Simulation summary

[DFT (r2SCAN)] tetragonal Zr2TiNbN4 (P4mm): density of states within about 0.4 eV of the Fermi level = 0.369 states/eV per atom
[rev-vdW-DF2] cubic ScTiIrNi (F-43m), (110) face, 4.4 Å thick film: density of states within about 0.2 eV of the Fermi level = 1.020 states/eV per atom
[r2SCAN+rVV10] tetragonal V5Cr3 (P4/mmm), (110) face, 10.2 Å thick film: density of states within about 0.2 eV of the Fermi level = 1.002 states/eV per atom
[r2SCAN+D3(BJ)-ATM] monoclinic Cu2HfSe3 (P21/m), free-standing 2D crystal, 2-layer slab: mean electron mass = 0.33 electron masses
[hybrid DFT (HSE06)] monoclinic Al5P2As2Sb (Cm), (010) face, 8.0 Å thick film: calculated smallest direct gap = 1.920 eV
[DFT (r2SCAN)] BaZrPd2Sb2 (P-3m1), (11-20) surface, 4.6 Å film: mean distance to the nearest neighbour = 2.795 Å, distance between the film's outermost nuclei = 2.753 Å, shortest distance between two atoms = 2.591 Å
[hybrid DFT (HSE06)] hexagonal Zr2PtPdGa2 (P-6m2), (11-20) face, 11.2 Å thick film (remark: doubtful: it includes the strain energy of another functional's geometry): surface energy = 1.91 J/m²
[PBEsol+SOC] hexagonal MnNi3 (P63/mmc): net moment = 1.23 μB per atom [measured: Ni0.75Mn0.25 (Pm-3m): saturation moment per atom 1.02 μB (atomically ordered)]
[AM05] tetragonal YRh2GaSi (P4/nmm), neutral interstitial Ga, 30-atom host supercell: density of states within about 0.4 eV of the Fermi level = 0.419 states/eV per atom
[DFT-LDA] orthorhombic Cd3ZnS2Se2 (Cmm2): calculated widest gap near the Fermi level = 0.725 eV, calculated gap between filled and empty levels = 0.725 eV
[DFT-LDA] Cd4Zn3S6Se (R3m), neutral Se-on-S antisite (site 1 of 6), 42-atom cell, from the pure elements (remark: doubtful: it includes the strain energy of another functional's geometry): defect formation energy = 0.39 eV
[OFR2] tetragonal AuCu4 (I4/mmm), (110) face, 3.8 Å thick film: work function = 4.87 eV
[MACE-MPA-0 (machine-learned potential)] monoclinic AgAuTa2S6 (C2/m): bulk modulus = 79 GPa
[DFT (PBEsol)] cubic HfAgCu4 (F-43m): density of states within about 0.4 eV of the Fermi level = 0.441 states/eV per atom
[WC] orthorhombic Pb2O3 (Pnma), (001) face, 5.9 Å thick film: ionization potential = 5.29 eV
[DFT-LDA] tetragonal CrPd6In (P4/mmm): density of states within about 0.4 eV of the Fermi level = 0.932 states/eV per atom, largest spin moment on one atom = 2.879 μB
[DFT (PBEsol)] MgPd3Au3 (P63/m), (0001) surface, 9.3 Å film: work function = 5.09 eV
[SevenNet-l3i5 (machine-learned potential)] tetragonal SnGe2Si5 (P-42m), neutral Ge on the Si site (next to 4 Si), 32-site supercell, all Δμ = 0 relative to the elemental phases: defect formation energy = 0.04 eV
[optB88-vdW] rhombohedral PdRhSe3 (R-3), (10-10) face, 7.3 Å thick film (remark: doubtful: it includes the strain energy of another functional's geometry): surface energy = 0.84 J/m²
[DFT-LDA] AuCu3-type NpPd3: density of states within about 0.4 eV of the Fermi level = 2.083 states/eV per atom, largest spin moment on one atom = 3.161 μB [measured: ordered moment 2 μB (for Np, neutron diffraction)]
[PET-MAD-S 1.6 (machine-learned potential)] fluorite-type RaF2: volume = 22.5 Å³ per atom [measured: volume 21.52 Å³/atom (diffraction)]
[hybrid DFT (HSE06)] CaNi4Ga8 (C2/m), neutral Ga vacancy (14-fold site), 26-atom cell: density of states within about 0.4 eV of the Fermi level = 0.301 states/eV per atom
[hybrid DFT (HSE06)] rhombohedral Ba2LaTaO6 (R-3), N at the O position, 1-in-18 replacement: calculated widest gap near the Fermi level = 2.004 eV, calculated gap between filled and empty levels = 2.004 eV, net spin moment of the cell = 1 μB, largest spin moment on one atom = 0.698 μB
[hybrid DFT (HSE06)] trigonal FrAsTeO6 (P312): calculated widest gap near the Fermi level = 4.712 eV, calculated gap between filled and empty levels = 4.712 eV
[MS2] hexagonal Zr6CuBi2 (P-62m), Pb at the Bi position, 25% Pb substitution: density of states within about 0.4 eV of the Fermi level = 0.878 states/eV per atom
[v2-sregTM] tetragonal Rh2PtIn (I4/mmm): density of states within about 0.4 eV of the Fermi level = 1.083 states/eV per atom
[DFT (r2SCAN)] tetragonal ZrPd5In4 (P4/mmm), (110) face, 4.7 Å thick film: work function = 4.28 eV
[hybrid DFT (HSE06)] monoclinic Sn3Ge8Si3 (Cm), Al at the Ge position (site 5 of 8), 1-in-16 replacement: substitution energy = 0.20 eV
[DFT (r2SCAN)] orthorhombic La2Rh2Pd (Immm), (100) face, 6.9 Å thick film: calculated band gap = 0.00 eV
[DFT (r2SCAN)] Nb6Mo5Cu (Immm), (001) surface, 20.2 Å film: work function = 4.73 eV
[DFT (r2SCAN)] cubic VMnRuCo (F-43m): volume = 12.8 Å³ per atom
[DFT (PBEsol)] hexagonal ErCuGe (P63mc), (11-20) face, 4.2 Å thick film: spin polarisation near the Fermi level = -80.14 %, largest spin moment on one atom = 2.498 μB